Compound & Space group & Case & Theory & Remark & Result & measured \\
\hline
Ge2SbScSe5 & - & sheet & GGA-PBEsol & - & conduction-band effective mass 0.30 m₀ & - \\
rhombohedral HgZnSTe & R3m & - & GGA-PBEsol & - & N(E) within ~0.2 eV of E_F 0.063 states/eV per atom & - \\
hcp Co & P63/mmc & +1.2% biaxial strain in the (0001) plane & MEAM (force field) & - & lowest q = 0 optical phonon frequency ν_opt (minus sign if imaginary) 159.8 cm-1 & - \\
tetragonal InGaAl2N4 & P-42m & - & GW (G0W0 from PBE) & - & theoretical minimum direct band gap 3.074 eV & - \\
orthorhombic Zr2TiVSi4 & Pmm2 & external pressure of 9 GPa & r²SCAN & - & largest V–ligand distance in the first coordination shell 2.512 Å; volumetric strain -5.901 % & - \\
cubic MoC & Fm-3m & - & PET-MAD-S 1.6 (machine-learned potential) & without LO-TO splitting & highest Γ-point phonon frequency 342 cm-1 & - \\
cubic bismuth antimonide & F-43m & - & HSE03 & - & theoretical VBM–CBM gap 0.00 eV & - \\
tetragonal YInN2 & P4/mmm & external pressure of 3 GPa & PET-OMAD-S (machine-learned potential) & - & average volume per atom 13.3 Å³/atom & - \\
tetragonal Zr4CoAu & I422 & - & GGA-PBE & - & N(E) within ~0.2 eV of E_F 1.289 states/eV per atom & - \\
rhombohedral Na2TaNbO6 & R3 & -1.5% (0001) biaxial strain & PBE0@PBE & - & theoretical minimum direct band gap 7.009 eV & - \\
rhombohedral LiNaClBr & R3m & - & GGA-PBE & - & average volume per atom 22.1 Å³/atom & - \\
orthorhombic HfW2NbC4 & Pmm2 & - & SCAN & - & average volume per atom 11.2 Å³/atom & - \\
Si8C7Ge & Pm & -1.2% uniaxial strain along [001] & PET-OMAD-S (machine-learned potential) & - & strain energy E_s 1.924 meV/atom; σ_uniaxial (tensile > 0) -4.579 GPa & - \\
cubic MoNi2Sn & Fm-3m & +0.5% (001) biaxial strain & GGA-PBE & - & magnetization M 0.31 Bohr magnetons per atom & - \\
B2 NiGa & - & - & PET-OMat-S (machine-learned potential) & - & ΔH_f -0.35 eV atom⁻¹ & formation enthalpy -89.81 kJ/mol (powder, 298 K, direct synthesis calorimetry) \\
CSi3 & P3m1 & - & GGA-PBE & - & average volume per atom 14.9 Å³/atom & - \\
alpha-quartz silica & P3121 & - & PBE+D3(BJ) & - & average volume per atom 12.3 Å³/atom & volume 12.54 Å³/atom (diffraction) \\
trigonal ordered Ti0.5Zr0.5S2 & P-3m1 & with the lattice vectors of HfZrS4 & HSE & - & theoretical minimum direct band gap 1.173 eV & - \\
orthorhombic NaAgS & Pnma & - & LAK & - & conduction-band effective mass 0.24 m₀ & - \\
orthorhombic BaPbTi2O6 & Amm2 & +1.6% strain applied along the [001] axis & GGA-PBEsol & - & unit-cell edge length a 7.807 Å; b-axis length 5.642 Å; c 5.783 Å; theoretical density 6.992 g/cm³; mean NN distance 2.022 Å; distance from barium to the closest atom in its first coordination shell 2.765 Å & - \\
WTiO4 & Cmmm & - & CHGNet 0.3.0 (machine-learned potential) & doubtful: it relaxed to a cell whose proportions differ from the given one's by over 8% & average volume per atom 11.5 Å³/atom & - \\
ilmenite NaSbO3 & R-3 & - & GGA-PBEsol & without LO-TO splitting & highest Γ-point phonon frequency 642 cm-1 & - \\
HgZn3S3Se & P3m1 & - & GGA-PBEsol & - & ΔH_f -0.59 eV atom⁻¹ & - \\
monoclinic Mn4BiB3O10 & Cm & - & PBE+U & - & magnetization M 0.00 Bohr magnetons per atom & - \\